Computed values

Ag2 Al4 Cu1(010) surface [Imm2], 9.6 Å thick by PBEsol -> workfunction 4.41 eV
NbPtSi [Pnma], (010) surface, 3.8 Å film by r2SCAN -> surface energy per unit area 2.31 J/m²
Ca1 Ni1 Si2(001) surface [Cmcm], 3.9 Å thick by PBEsol -> average DOS within approximately ±0.2 eV of the Fermi level 0.670 states/eV per atom
S4 Se3 Te1 Zn8 [P3m1], P-on-S substitution (P(S)) (site 3 of 4), on 1 of 12 sublattice sites by r2SCAN+D4 -> calculated widest DOS gap near the Fermi level E_F 1.365 eV, calculated energy gap between occupied and unoccupied states 0.000 eV
Au2 Bi3 [P63/mmc], neutral missing Bi atom (v(Bi)) (6-fold site), 30-atom simulation cell, Au-rich chemical potentials by HSE06 (remark: doubtful: it includes the strain energy of another functional's geometry) -> formation energy 1.01 eV
O5 Sc2 Zn2 [P-3m1] by PBEsol -> lowest optical-branch frequency at the BZ center (negative for an imaginary mode) 50.74 cm-1
K2In2I5Br [P1] by r2SCAN+D3(BJ) -> ΔE_f -1.28 eV per atom
La4Pt3Zn [Pmm2], Hg substituting for Zn, 1 in 4 by r2SCAN+SOC -> average DOS within approximately ±0.4 eV of the Fermi level 0.745 states/eV per atom
C14 Laves phase ScTc2(10-10) surface, 9.0 Å thick by LDA -> calculated band gap 0.00 eV [measured: bulk ScTc2 (P63/mmc): band gap = 0 eV (a metal, no gap)]
Zr4VCN4 [P1], neutral Zr vacancy (site 1 of 4), 30-atom cell, from the pure elements by r2SCAN -> formation energy 3.06 eV
Co1 Cu2 Sc3(010) surface [Cmmm], 6.7 Å thick by r2SCAN (remark: doubtful: it includes the strain energy of another functional's geometry) -> surface energy per unit area 1.35 J/m²
Se1 Si1 Y2(10-10) surface [R-3m], 4.7 Å thick by r2SCAN -> average DOS within approximately ±0.2 eV of the Fermi level 0.498 states/eV per atom
Ca3 Nb1 O8 V1 [Cm] by LDA (remark: doubtful: it includes the strain energy of another functional's geometry) -> ΔE_f -3.16 eV per atom
Al1 Cu2, film, in (001) orientation,, film thickness ca. 8 Å, {0001} surface in the underlying hexagonal setting, In substitution at the outermost Al positions by r2SCAN -> average DOS within approximately ±0.2 eV of the Fermi level 0.342 states/eV per atom
Ag8 Ga2 Sb1 [C2/m] by r2SCAN -> compression modulus 91 GPa
Cd1 Mg1 Se2 [P-4m2], Bi-on-Se substitution (Bi(Se)), on 1 of 16 sublattice sites by HSE06 -> calculated energy gap between occupied and unoccupied states 0.870 eV, total magnetization of the cell 1 Bohr magnetons, largest atomic spin magnetic moment 0.291 Bohr magnetons
CdZn7O8 [P3m1], neutral O vacancy (site 5 of 8), 64-atom cell, from the pure elements by MS0 (remark: doubtful: it includes the strain energy of another functional's geometry) -> formation energy 3.91 eV
Ge8 Nb1 Ti3 [C222], W-on-Ti substitution (W(Ti)) (site 2 of 2), on 1 of 6 sublattice sites by PBEsol -> average DOS within approximately ±0.4 eV of the Fermi level 0.390 states/eV per atom
C1 Ge3 Si4 [P-4m2], neutral missing Ge atom (v(Ge)) (site 1 of 2), 64-atom cell, chemical potentials of the pure elements by HSE06 (remark: doubtful: it includes the strain energy of another functional's geometry) -> formation energy 1.97 eV
In1 Pd14 Zr1 [P4/mmm], neutral missing Pd atom (v(Pd)) (site 5 of 5), 32-atom cell, chemical potentials of the pure elements by r2SCAN -> formation energy 1.38 eV
Ga4NP2Sb [P3m1], (11-20) surface, 3.8 Å film by HSE06 (remark: doubtful: it includes the strain energy of another functional's geometry) -> surface energy per unit area 0.15 J/m²
WMo3Se5Te3 [Pm], I substituting for Te (site 2 of 3), 1 in 6 by rVV10 -> calculated widest DOS gap near the Fermi level E_F 0.503 eV, calculated energy gap between occupied and unoccupied states 0.000 eV
wurtzite beryllium oxide [P63mc], P-on-O substitution (P(O)), on 1 of 36 sublattice sites by TASK -> total magnetization of the cell 1.005 Bohr magnetons, largest atomic spin magnetic moment 0.360 Bohr magnetons
Ag1 Ho1 Te2(001) surface [P-421m], 9.3 Å thick by PBEsol -> average DOS within approximately ±0.2 eV of the Fermi level 1.435 states/eV per atom, spin polarization around the Fermi energy -68.64 %, largest atomic spin magnetic moment 3.679 Bohr magnetons
Mg7 Sc1 [Fm-3m] by HSE06 -> average DOS within approximately ±0.4 eV of the Fermi level 0.606 states/eV per atom
Hf2 Se8 Sn1 Zr1 [P2/m], neutral missing Se atom (v(Se)) (site 4 of 4), supercell of 24 atoms by HISS -> average DOS within approximately ±0.4 eV of the Fermi level 0.244 states/eV per atom
Fe6 Ga1 Ir1 [R-3m], neutral missing Fe atom (v(Fe)) (next to 4 Fe, 3 Ga and 1 Ir), 32-atom cell, chemical potentials of the pure elements by PET-OMat-S (machine-learned potential) -> formation energy 1.19 eV
As1 Ga1 In1 Sb1(010) surface [Cm], 4.3 Å thick by PBEsol -> electron affinity 3.76 eV
Ba5Mg [P4/mmm] by PET-MAD-S 1.6 (machine-learned potential) -> lowest optical-branch frequency at the BZ center (negative for an imaginary mode) 28.27 cm-1
Ir3Zn [I4/mmm], (100) surface, 9.6 Å film by r2SCAN+D3(BJ) -> average DOS within approximately ±0.2 eV of the Fermi level 0.909 states/eV per atom
Co1 Ge2 Ti2 [P4/mbm] by HSE06 -> average DOS within approximately ±0.2 eV of the Fermi level 0.341 states/eV per atom
Hf4 S4 Se6 Zr1 [Cm] by rVV10 -> atomic volume 24.7 Å^3/atom